MACE-MPA-0 (machine-learned potential) run on LaNbVSi2C [P4/mmm, No. 123], at a pressure of 10 GPa finished: atomic volume = 16 Å³/atom
SevenNet-l3i5+D3(BJ) (machine-learned potential) run on CI3F3Si [C2/m] finished: atomic volume = 28 Å³/atom
SevenNet-l3i5 (machine-learned potential) run on TiSiO4 [F-43m, No. 216] finished: atomic volume = 21 Å³/atom
PBEsol run on Ru3ZnSi2 [P4/mmm, No. 123], at a pressure of 6 GPa finished: atomic volume = 12 Å³/atom
HSE06 run on NaTaO3 [Cmmm, No. 65] finished: atomic volume = 13 Å³/atom [experiment: NaTaO3 (Pnma): volume = 12.54 Å³/atom (diffraction)]
PBEsol run on ordered GaP0.6As0.4 [C2, No. 5] finished: atomic volume = 21 Å³/atom
PBEsol run on AgInSb [R3m] (remark: doubtful: it relaxed to a cell whose proportions differ from the given one's by over 8%) finished: atomic volume = 23 Å³/atom
LDA run on CaH2 [Fm-3m, No. 225], relaxed from Pa-3 finished: atomic volume = 12 Å³/atom [experiment: CaH2 (Pnma): volume = 11.98 Å³/atom (diffraction)]
HSE06 run on Mo4Rh8Co3Ir [Cm, No. 8] (remark: doubtful) finished: atomic volume = 14 Å³/atom
r2SCAN run on pre-perovskite PbTiO3 [I4/m], -2.4% uniaxial strain along [001] finished: atomic volume = 15 Å³/atom [experiment: unstrained PbTiO3 (I4/m): volume = 14.65 Å³/atom (293 K, diffraction)]
PBEsol run on L21 TiCu2Al finished: atomic volume = 13 Å³/atom [experiment: volume = 13.66 Å³/atom (diffraction)]
r2SCAN run on ZrBi [P213, No. 198] finished: atomic volume = 25 Å³/atom [experiment: ZrBi (Cmcm): volume = 24.80 Å³/atom (293 K, diffraction)]
SCAN+rVV10 run on PbMn2F6 [P-31m, No. 162], (11-20)-layered antiferromagnetic order finished: atomic volume = 15 Å³/atom
r2SCAN run on LaPtSbO6 [P312, No. 149] finished: atomic volume = 14 Å³/atom
r2SCAN+rVV10 run on ordered Ga0.8Al0.2P0.4As0.6 [Imm2, No. 44] finished: atomic volume = 22 Å³/atom
SevenNet-0 (machine-learned potential) run on IrCo2PdGa4 [C2/m, No. 12], ordered variant in C2/m finished: atomic volume = 13 Å³/atom
PBEsol run on LaSiO [C2/m, No. 12] finished: atomic volume = 20 Å³/atom
r2SCAN run on SnGeSeTe [R3m], -1% biaxial strain in the (10-10) plane finished: atomic volume = 28 Å³/atom
PET-OMat-S (machine-learned potential) run on CaPtPd2 [P4/mmm, No. 123] finished: atomic volume = 18 Å³/atom
PET-OMAD-S (machine-learned potential) run on Hf3Pt2NiAl3 [P-62m, No. 189], under uniaxial strain of +0.8% in the [0001] direction finished: atomic volume = 17 Å³/atom
PET-OMat-S (machine-learned potential) run on Fe3CuSi4 [R3, No. 146] finished: atomic volume = 11 Å³/atom
SCAN+rVV10 run on Sb2Te3 [P-3m1, No. 164], under uniaxial strain of +1% in the [1-100] direction finished: atomic volume = 33 Å³/atom [experiment: unstrained Sb2Te3 (R-3m): volume = 31.24 Å³/atom (diffraction)]
PBEsol run on NiCd6 [R-3m, No. 166] finished: atomic volume = 19 Å³/atom
PBEsol run on Cs2RbAsF6 [Fm-3m, No. 225] finished: atomic volume = 21 Å³/atom